r2SCAN+rVV10 run on Mg5Se3S2 (C2/m) finished: computed Eg^dir = 3.02 eV
HSE06 run on strontium cobalt nitride (SrCoN) (Cmcm, no. 63) finished: computed Eg^dir = 1.55 eV, density = 4.53 g/cc, E_hull (compound itself excluded from the hull) = 46 meV per atom
HSE06 run on thorium vanadium oxide (ThVO4) (I4_1/amd, no. 141) finished: computed Eg^dir = 2.55 eV, density = 6.62 g/cc, E_hull (compound itself excluded from the hull) = 9 meV per atom
HSE06 run on ordered KCrTe1.75Se0.25 (R3m, no. 160) finished: computed Eg^dir = 1.01 eV
r2SCAN+U run on silver chromium oxide (AgCrO4) (P4/n, no. 85) finished: computed Eg^dir = 0.58 eV
HSE06 run on silicon(IV) chloride (SiCl4) (Pbcn, no. 60) finished: computed Eg^dir = 7.10 eV
r2SCAN run on AlGe2N3 (Pca2_1, no. 29) finished: computed Eg^dir = 2.02 eV
r2SCAN run on strontium molybdenum oxide (SrMo2O7) (Ama2, no. 40) finished: computed Eg^dir = 3.36 eV
HSE06 run on strontium calcium ruthenium hydride (SrCaRuH6) (F-43m, no. 216) finished: computed Eg^dir = 3.78 eV
r2SCAN run on Y2MoO5 (P2/m) finished: computed Eg^dir = 0.84 eV
r2SCAN+rVV10 run on AgTaSb2S6 (P21) finished: computed Eg^dir = 1.09 eV
r2SCAN run on Mn4Si7 (P-4c2), no spin finished: computed Eg^dir = 1.06 eV; vs lab value: Mn4Si7 (P-4c2): smallest direct gap = 0.9 eV (film, optical absorption)
r2SCAN run on barium calcium oxide (BaCa2O3) (Pmma, no. 51) finished: computed Eg^dir = 2.95 eV
HSE06 run on dibarium ferrite (Ba2Fe2O5) (Ama2, no. 40) finished: computed Eg^dir = 3.13 eV, computed band gap including spin-orbit coupling = 3.12 eV, density = 5.74 g/cc, E_hull (compound itself excluded from the hull) = 36 meV per atom
r2SCAN run on thallium osmium oxide (TlOsO3) (R-3, no. 148) finished: computed Eg^dir = 1.18 eV
HSE06 run on NaCl-type baria finished: computed Eg^dir = 3.32 eV; vs lab value: smallest direct gap = 3.98 eV (NaCl type, single crystal, 2 K, direct gap at X point)
r2SCAN+rVV10 run on nickel scandium selenide (NiScSe) (I4/mmm, no. 139) finished: computed Eg^dir = 0.68 eV
r2SCAN run on zinc hafnium oxide (ZnHfO3) (Pca2_1, no. 29) finished: computed Eg^dir = 1.80 eV
r2SCAN+rVV10 run on CsCuTe4 (P212121) finished: computed Eg^dir = 0.70 eV
HSE06 run on MgGeAs2 (I-42d) finished: computed Eg^dir = 1.57 eV
r2SCAN+rVV10 run on calcium indium arsenide (CaIn2As2) (R-3m, no. 166) finished: computed Eg^dir = 0.30 eV
HSE06 run on LiLu(NO3)4 (I-4, no. 82) finished: computed Eg^dir = 5.75 eV, density = 1.39 g/cc, E_hull (compound itself excluded from the hull) = 8 meV per atom
r2SCAN+rVV10 run on Zn3HfPN5 (Cm, no. 8) finished: computed Eg^dir = 2.12 eV
HSE06 run on SbBr (P21/m) finished: computed Eg^dir = 1.48 eV